Calculated properties

HSEsol predicts that a neutral Mo-on-Se antisite (MoSe) (site 4 of 4) in WMoSe4 (R3m) (cell size N_atoms = 24) has a theoretical widest gap near the Fermi level of 0.900 eV, a theoretical gap between filled and empty levels of 0.900 eV, a net spin moment of the cell of 2 μB and a largest spin moment on one atom of 2.025 μB. Experimentally, Mo0.5W0.5Se2 (monolayer, P63/mmc) has an optical gap of 1.65 eV (monolayer, 12 K, photoluminescence). r2SCAN predicts that a neutral Si-on-Al antisite in KAlSiO4 (I-4) (28-atom cell) has a theoretical widest gap near the Fermi level of 5.237 eV and a theoretical gap between filled and empty levels of 0.000 eV. CAM-B3LYP predicts that In3GaAs4 (R3m) has a theoretical widest gap near the Fermi level of 2.452 eV and a theoretical gap between filled and empty levels of 2.452 eV. Experimentally, In3GaAs4 (alloy, F-43m) has a band gap of 0.57 eV (13 K, photoluminescence). HSE06 predicts that a neutral vacancy on the Cd sublattice (VCd) (site 1 of 3) in Mg2Cd3Zn3S8 (Pm) (cell size N_atoms = 32) has a theoretical widest gap near the Fermi level of 2.181 eV, a theoretical gap between filled and empty levels of 0.000 eV, a net spin moment of the cell of 2 μB and a largest spin moment on one atom of 0.366 μB.